formula  symmetry  case  theory  remark  result  lab value
NbMoCo₆  P6̄m2, no. 187  -  LDA (VWN)  -  mean density of states in a window of roughly ±0.2 eV centred on E_F 1.062 states/eV per atom; maximum site-projected spin moment 0.000 μ_B  -
Ga₃P₂N  Cc, no. 9  -  DFT (PBEsol)  -  a-axis lattice constant 6.259 angstrom; length of lattice vector b 10.89 angstrom; c lattice constant 6.210 angstrom; theoretical density 4.729 g/cc; mean nearest-neighbour (NN) spacing 2.096 angstrom; conventional unit cell angle β 108.8 °  -
ZnSnO₃  R32, no. 155  pressure: 2.5 GPa  LDA+U  -  directionally averaged hole effective mass (harmonic mean) 1.708 m_0  -
PrCrO₃  Pm3̄m, no. 221  -  DFT (PBEsol)  -  a-axis lattice constant 3.797 angstrom; theoretical density 7.310 g/cc; mean nearest-neighbour (NN) spacing 2.056 angstrom  a = 3.89 Å (diffraction); PrCrO3 (perovskite, Pnma): density = 6.949 g/cm³ (from unit-cell volume)
Cu5CoO4  Aea2  -  r2SCAN meta-GGA  -  net magnetization 0.40 μB per atom  -
CuPt-ordered GaAs₀.₅Sb₀.₅  R3m, no. 160  biaxially strained by -2.25% in the (0001) plane  DFT-LDA  -  cell volume per atom 24.2 Å3/atom  -
Ti4B3C  Pm  +0.8% biaxial strain in the (001) plane  DFT (PBE)  -  cell volume per atom 10.4 Å3/atom  -
ordered Mg₀.₇₅Zn₀.₂₅O  Pm3̄m, no. 221  uniaxially strained by +1% along [110]  PBE+D3  -  cell volume per atom 9.8 Å3/atom  -
ordered Hf₀.₂₅Ti₀.₇₅Si  Pm, no. 6  biaxially strained by -0.5% in the (001) plane  DFT (PBEsol)  -  cell volume per atom 15.0 Å3/atom  -
WReO₆  P4/mmm, no. 123  pressure: 10 GPa  vdW-DF-cx  -  cell volume per atom 13.1 Å3/atom  -
Ga₂NP  R3̄m, no. 166  fixed Al₂NP cell  DFT (PBEsol)  -  calculated VBM–CBM gap 0.00 eV  -
CsMgF3  Pm-3m  on the lattice of RbMgF3  DFT (PBEsol)  -  average electron effective mass 0.42 m_0  -
BiCl₃  -  two-dimensional structure, +1.2% equibiaxial in-plane strain  DFT (PBEsol)  -  ionization potential (IP) 7.70 eV  -
YIn₄N₅  I4/m, no. 87  biaxially strained by +0.75% in the (001) plane  r2SCAN meta-GGA  -  a-axis lattice constant 7.460 angstrom; c lattice constant 4.744 angstrom; theoretical density 7.776 g/cc; mean nearest-neighbour (NN) spacing 2.301 angstrom; shortest bond length from In to its first coordination sphere 2.285 angstrom; first-shell In bond distance (max.) 2.380 angstrom  -
IrCo₂NiAl₄  Pmm2, no. 25  -  DFT (PBE)  -  mean density of states in a window of roughly ±0.2 eV centred on E_F 0.507 states/eV per atom; spin polarization ratio near the Fermi energy 9.75 %; maximum site-projected spin moment 0.380 μ_B  -
2H-GaAs  -  uniaxially strained by -0.75% along [112̄0]  DFT-LDA  -  cell volume per atom 22.2 Å3/atom  unstrained GaAs (F-43m): volume = 22.59 Å³/atom (diffraction)
LiNaBr2  P4/mmm  -  AM05  doubtful  directionally averaged hole effective mass (harmonic mean) 1.232 m_0  -
Sr2OCl2  Cmmm  -  r2SCAN meta-GGA  -  cell volume per atom 24.1 Å3/atom  -
Na₂Si₂O₅  Ccc2, no. 37  under biaxial strain of +1% in the (001) plane, other dimensions fixed  r2SCAN meta-GGA  -  calculated VBM–CBM gap 4.99 eV  -
Li₂Ag₃In₃  Cm, no. 8  -  DFT (PBE)  -  theoretical density 7.336 g/cc; mean nearest-neighbour (NN) spacing 2.884 angstrom; conventional unit cell angle β 118.8 °; shortest bond length from In to its first coordination sphere 2.832 angstrom  -
trigonal IrTe₂  -  -  r2SCAN+D3(BJ)  -  calculated VBM–CBM gap 0.00 eV  IrTe2 (C2/m): band gap = 0 eV (a metal, no gap)
Al₄N₂AsSb  P4̄2m, no. 111  -  DFT (PBEsol)  -  K_0 101 GPa  -
ScCuSTe  Pmm2, no. 25  uniaxial ε_[001] = -3%, ε_⊥ = 0  DFT (PBEsol)  without LO-TO splitting  top zone-centre optical mode 403 cm^-1  -
CuIn2  P-3m1  -  DFT (PBEsol)  -  cell volume per atom 20.0 Å3/atom  -